Simulation summary

PBEsol run on V₃NbO₈ [#21] finished: calculated density = 4.582 g/cm^3, mean NN distance = 1.922 angstrom, cell parameter a = 5.357 angstrom, unit cell dimension b = 9.435 angstrom, c lattice constant = 5.359 angstrom, average distance from the V site to its 6 nearest neighbors = 1.937 angstrom
MS2 run on B3 zinc(II) oxide, uniaxial strain ε = +3% along [111] finished: mean atomic volume = 12 Å³ per atom [expt.: unstrained ZnO (P63mc): volume 11.80 Å³/atom (diffraction)]
PBEsol run on BaSrZr2O6 [Amm2] (remark: without LO-TO splitting) finished: top zone-centre optical mode = 755 cm^-1
Stillinger-Weber (force field) run on Hg₆S₅Se [#156] finished: lowest Γ-point phonon frequency excluding acoustic modes (imaginary reported as negative) = 25.42 cm^-1